{"compound": "LaRhAs", "space_group": "I4₁md", "method": "r²SCAN+rVV10", "average volume per atom [Å3/atom]": 21.8, "measured": "volume = 21.84 Å³/atom (diffraction)"}
{"compound": "Cu₂MgO₄", "space_group": "P4₂/m", "method": "DFT (r2SCAN)", "average volume per atom [Å3/atom]": 11.7}
{"compound": "YMnPt", "space_group": "Imma", "method": "DFT (r2SCAN)", "average volume per atom [Å3/atom]": 18.7}
{"compound": "A15 niobium-tin", "method": "DFT (r2SCAN)", "average volume per atom [Å3/atom]": 18.6, "measured": "volume = 18.64 Å³/atom (diffraction)"}
{"compound": "Rb₂NaInH₆", "space_group": "Fm3̄m", "method": "DFT-PBEsol", "average volume per atom [Å3/atom]": 15.4}
{"compound": "H₂S₃Cl₃F₃", "space_group": "P1", "method": "r²SCAN+rVV10", "average volume per atom [Å3/atom]": 18.3}
{"compound": "CsRbBa₂Sb₂", "space_group": "Pmn2₁", "method": "r²SCAN+rVV10", "average volume per atom [Å3/atom]": 46.0}
{"compound": "MnAu4", "space_group": "P-3m1", "method": "DFT (r2SCAN)", "average volume per atom [Å3/atom]": 17.2}